When V2CSb (P63/mmc) (+3% biaxial strain in the (0001) plane) is calculated with HISS+SOC, the N(E) within ~0.2 eV of E$_F$ is 0.467 states/eV per atom.
When trichromium silicide (Fm-3m) is calculated with r2SCAN (remark: doubtful), the N(E) within ~0.2 eV of E$_F$ is 0.652 states/eV per atom, the avg. Fermi velocity v$_F$ is 2.510 10⁵ m/s, the near-E$_F$ spin polarization is -99.98 %, the polycrystalline shear modulus in the Voigt-Reuss-Hill approximation is 90.03 GPa, the aggregate Young's modulus Y (VRH) is 216.1 GPa and the elastic modulus C$_{11}$ is 211.7 GPa. As measured, Cr3Si (Pm-3n) has a shear modulus of 137 GPa and a Young's modulus of 351 GPa.
When K2BiRuO6 (Fm-3m) (on the lattice of K2NbRuO6) is calculated with MS2, the N(E) within ~0.2 eV of E$_F$ is 0.192 states/eV per atom, the near-E$_F$ spin polarization is 84.42 % and the largest atomic spin magnetic moment is 1.831 μB.
When Hf3In2 (R-3m) is calculated with AM05, the N(E) within ~0.2 eV of E$_F$ is 0.962 states/eV per atom.
When Nb$_4$Al$_3$ (P6/mmm) is calculated with r2SCAN, the N(E) within ~0.2 eV of E$_F$ is 0.847 states/eV per atom.
We ran r2SCAN on Cu5Zn2Al (I4/mmm) and found that its N(E) within ~0.2 eV of E$_F$ is 0.260 states/eV per atom, its polycrystalline shear modulus in the Voigt-Reuss-Hill approximation is 47.78 GPa, its aggregate Young's modulus Y (VRH) is 128.9 GPa, its elastic modulus C$_{11}$ is 178.5 GPa, its elastic modulus C$_{12}$ is 111.6 GPa and its elastic modulus C$_{13}$ is 135.5 GPa.
We ran PBEsol on L12 PtNi3 (Pm-3m) and found that its N(E) within ~0.2 eV of E$_F$ is 1.631 states/eV per atom, its avg. Fermi velocity v$_F$ is 2.540 10⁵ m/s, its near-E$_F$ spin polarization is -61.28 % and its largest atomic spin magnetic moment is 0.680 μB.
We ran PBEsol on Zr$_8$V (I4/mmm) (ε$_{biax}$ = -1.5% in the (001) plane) and found that its N(E) within ~0.2 eV of E$_F$ is 1.643 states/eV per atom and its average in-plane stress (tensile positive) is -0.489 GPa.
When Ni$_3$Cu$_3$Ga$_2$ (Pmmm) (ε$_{biax}$ = +3% in the (010) plane) is calculated with PBEsol, the N(E) within ~0.2 eV of E$_F$ is 0.314 states/eV per atom, the energy difference ΔE with respect to the unstrained lattice is 11.61 meV per atom and the average in-plane stress (tensile positive) is 5.010 GPa.
We ran r2SCAN on RuAu3Al4 (P4/mmm) (on the lattice of RuPt3Al4) and found that its N(E) within ~0.2 eV of E$_F$ is 0.355 states/eV per atom.
When IrCu$_3$ (C2/m) is calculated with SCAN+rVV10, the N(E) within ~0.2 eV of E$_F$ is 0.632 states/eV per atom and the avg. Fermi velocity v$_F$ is 4.134 10⁵ m/s.
When TaAg$_2$ (Immm) is calculated with PBEsol+SOC (remark: doubtful), the N(E) within ~0.2 eV of E$_F$ is 0.413 states/eV per atom.
When ordered Hf$_{0.5}$Zr$_{0.5}$Se$_3$ (Pm) is calculated with rev-vdW-DF2, the N(E) within ~0.2 eV of E$_F$ is 0.104 states/eV per atom.
We ran r2SCAN+SOC on L21 UNi$_2$In and found that its N(E) within ~0.2 eV of E$_F$ is 1.310 states/eV per atom.
When Ti$_3$Sn$_5$ (Pmmm) (lattice parameters set to Ti$_3$In$_5$ values) is calculated with AM05, the N(E) within ~0.2 eV of E$_F$ is 0.871 states/eV per atom.
When L12 Pt3Sn (Pm-3m) is calculated with r2SCAN, the N(E) within ~0.2 eV of E$_F$ is 0.286 states/eV per atom and the avg. Fermi velocity v$_F$ is 3.201 10⁵ m/s.
When ZnTaNi$_2$ (P4/mmm) (lattice parameters set to MgTaNi$_2$ values) is calculated with LDA (VWN), the N(E) within ~0.2 eV of E$_F$ is 0.835 states/eV per atom and the avg. Fermi velocity v$_F$ is 3.127 10⁵ m/s.
When Ba2TaMoO6 (Fm-3m) (at 10 GPa) is calculated with PBEsol, the N(E) within ~0.2 eV of E$_F$ is 0.377 states/eV per atom.
When Ca$_3$NbAu$_4$ (P4/mmm) is calculated with r2SCAN, the N(E) within ~0.2 eV of E$_F$ is 0.790 states/eV per atom, the polycrystalline shear modulus in the Voigt-Reuss-Hill approximation is 19.09 GPa, the aggregate Young's modulus Y (VRH) is 52.70 GPa, the elastic modulus C$_{11}$ is 84.45 GPa, the elastic modulus C$_{12}$ is 70.81 GPa and the elastic modulus C$_{13}$ is 59.98 GPa.
When Pb$_2$SnHg$_2$Se$_5$ (I4mm) is calculated with N12, the N(E) within ~0.2 eV of E$_F$ is 0.233 states/eV per atom.
When ordered Sn$_{0.4}$Si$_{0.2}$Ge$_{0.4}$ (Cm) is calculated with r2SCAN, the N(E) within ~0.2 eV of E$_F$ is 0.029 states/eV per atom.
When MnAu$_2$Ag$_6$ (P-1) (+2% [100] uniaxial strain) is calculated with vdW-DF-cx, the N(E) within ~0.2 eV of E$_F$ is 0.348 states/eV per atom, the near-E$_F$ spin polarization is -20.97 % and the largest atomic spin magnetic moment is 3.951 μB.
When CuCo$_2$Sn$_2$ (Pmma) (ε$_{biax}$ = +1.6% in the (100) plane) is calculated with WC, the N(E) within ~0.2 eV of E$_F$ is 0.695 states/eV per atom, the near-E$_F$ spin polarization is -18.58 % and the largest atomic spin magnetic moment is 0.343 μB.
We ran r2SCAN on Ni$_2$Cu$_3$Pt$_3$Al$_2$ (Pm) and found that its N(E) within ~0.2 eV of E$_F$ is 0.526 states/eV per atom, its near-E$_F$ spin polarization is -27.61 % and its largest atomic spin magnetic moment is 0.807 μB.
When Ti$_2$N$_2$Se (P-3m1) is calculated with TM, the N(E) within ~0.2 eV of E$_F$ is 0.134 states/eV per atom.
When Mg$_2$PtSn (Cmc2$_1$) is calculated with TM, the N(E) within ~0.2 eV of E$_F$ is 0.337 states/eV per atom.
We ran r2SCAN on In$_2$ScPd$_3$ (P4/mmm) and found that its N(E) within ~0.2 eV of E$_F$ is 0.414 states/eV per atom, its polycrystalline shear modulus in the Voigt-Reuss-Hill approximation is 41.53 GPa, its aggregate Young's modulus Y (VRH) is 112.4 GPa, its elastic modulus C$_{11}$ is 160.2 GPa, its elastic modulus C$_{12}$ is 115.1 GPa and its elastic modulus C$_{13}$ is 108.6 GPa.
When NbVSSe$_3$ (P3m1) is calculated with TM, the N(E) within ~0.2 eV of E$_F$ is 0.565 states/eV per atom, the near-E$_F$ spin polarization is 5.56 % and the largest atomic spin magnetic moment is 0.929 μB.
We ran TPSS on Rh$_2$Pd$_3$ (R-3m) (-0.8% [1-100] uniaxial strain) and found that its N(E) within ~0.2 eV of E$_F$ is 1.757 states/eV per atom.
We ran MS0 on alpha-tin and found that its N(E) within ~0.2 eV of E$_F$ is 0.057 states/eV per atom.
When In$_2$PbFeCl$_6$ (R-3) (-1.6% [11-20] uniaxial strain) is calculated with MS-B86bl, the N(E) within ~0.2 eV of E$_F$ is 0.519 states/eV per atom, the near-E$_F$ spin polarization is -100 % and the largest atomic spin magnetic moment is 3.534 μB.
When YPb$_3$ (Pm-3m) (lattice parameters set to CaPb$_3$ values) is calculated with PBEsol (remark: doubtful), the N(E) within ~0.2 eV of E$_F$ is 0.542 states/eV per atom and the avg. Fermi velocity v$_F$ is 5.895 10⁵ m/s.